Computed values

[r2SCAN+U] MgFeMo2O8 [C2/m, No. 12]: calculated density = 4.07 g cm⁻³, formation energy ΔEcp relative to the most competing phases = 7 meV atom⁻¹
[r2SCAN] Eu3AsN [Pm-3m, No. 221]: shear modulus G = 38 GPa, modulus of elasticity in tension = 94 GPa
[r2SCAN+U] KFePdF6 [Pmmm]: magnetic moment = 0.00 μB/atom
[r2SCAN+U] KMnCl3 [R-3c, No. 167]: magnetic moment = 0.00 μB/atom
[r2SCAN] LaAs2 [C2/m, No. 12]: formation energy = -1.20 eV per atom
[r2SCAN+rVV10] CsNiS2 [Immm, No. 71]: calculated electronic band gap = 0.51 eV
[HSE06] enargite-type Cu3SbS4: calculated minimum vertical gap between the valence and conduction bands = 0.48 eV [experiment: Cu3SbS4 (famatinite, I-42m): band gap 0.74 eV (298 K)]
[r2SCAN] La3Sn2Si [C2/c] (remark: the magnetic order is undecided): magnetic moment = 0.06 μB/atom
[r2SCAN] LiSbF6 [R-3, No. 148]: volume = 12.7 A^3/atom
[r2SCAN] NaW2N3 [R3m, No. 160]: magnetic moment = 0.00 μB/atom
[HSE06] RaBaPo2 [P-3m1]: calculated electronic band gap = 2.18 eV
[PBE] EuRe2Ru2B4 [P-4]: bulk modulus = 229 GPa
[r2SCAN+U] LaCrSbO6 [P2/c, No. 13]: formation energy = -2.48 eV per atom
[r2SCAN+U] Sr2CoO2Cl2 [I4/mmm]: spin polarisation of the current along its most favourable direction = 0.0 %, largest altermagnetic splitting between spin-up and spin-down bands = 0.00 eV, mean altermagnetic spin-splitting energy ⟨ΔE⟩ = 0.000 eV
[r2SCAN+rVV10] BiCuP2Se6 [R-3, No. 148]: volume = 25.2 A^3/atom [experiment: BiCuP2Se6 (P-31c): volume 24.57 Å³/atom (293 K, diffraction)]
[r2SCAN] UNi2 [Fd-3m, No. 227]: largest local moment = 1.69 μ_B, Js = 0.00 T, absolute DOS spin polarization at EF = 0.0 %, magnetic energy difference ΔE = E_other − EFM (lowest-energy other order) = -10.9 meV per magnetic atom [experiment: UNi2 (MgZn2 type, P63/mmc): saturation moment per atom 0.04 μB (4.2 K)]